First-principles data

1. Re3TaS4Se4 [P3m1, No. 156]: HSE06+D3(BJ) (remark: doubtful) atomic volume 18.3 Å3/atom
2. InGaZnO4 (IGZO) [R3m, No. 160], -3% biaxial strain in the (11-20) plane: B1WC calculated direct gap Eg,dir 2.750 eV [lab value: unstrained InGaZnO4 (R-3m): band gap = 3.27 eV (powder, optical gap)]
3. Cd3Pt6CoNi2 [C2/m]: GGA-PBEsol density of states within about 0.4 eV of the Fermi energy 0.886 states/eV per atom, spin polarization near EF -42.11 %, modulus of rigidity (Hill average) 74.13 GPa, Hill-averaged Young's modulus 198.3 GPa, highest spin moment of any atom 2.002 μ_B, Poisson's ratio (Voigt–Reuss–Hill average) 0.338
4. Ir2CoTa [I-4m2, No. 119]: RPA@r²SCAN enthalpy of formation -0.41 eV/atom
5. Al2Co3W [P4/mmm, No. 123], -1.5% biaxial strain in the (001) plane: r²SCAN density of states within about 0.2 eV of the Fermi energy 0.390 states/eV per atom, E_strain 7.539 meV per atom, mean biaxial stress (tension positive) -6.745 GPa
6. Ta4Ti [R-3m, No. 166]: MACE-MPA-0 (machine-learned potential) enthalpy of formation 0.04 eV/atom
7. In2B2N2SbAs [Cm, No. 8]: PET-OMat-S (machine-learned potential) bulk modulus 93 GPa
8. MnNb4 [I4/m, No. 87], +1% biaxial strain in the (001) plane: r²SCAN density of states within about 0.2 eV of the Fermi energy 0.884 states/eV per atom, E_strain 2.862 meV per atom, mean biaxial stress (tension positive) 2.632 GPa